First-principles data

Measurements on InNbO4 (P2/c) find a volume of 11.96 Å³/atom (diffraction). According to MACE-MPA-0 (machine-learned potential), indium niobate [C2/m, monoclinic] has a volume per atom of 15 Å³/atom.
At the DFT-r2SCAN level, Ta2MoN3 [P-62c] shows a lowest zone-centre optic mode frequency (negative when imaginary) of 141.5 cm^-1.
According to DFT-PBEsol, Sc3PdGa2 [P4/mmm, tetragonal] has a lowest zone-centre optic mode frequency (negative when imaginary) of 90.10 cm^-1.
At the DFT-PBEsol level, ZrPtGe [F-43m, cubic] (-3% biaxial strain in the (001) plane) shows a strain energy of 23.72 meV atom⁻¹ and a mean in-plane stress (negative in compression) of -6.477 GPa.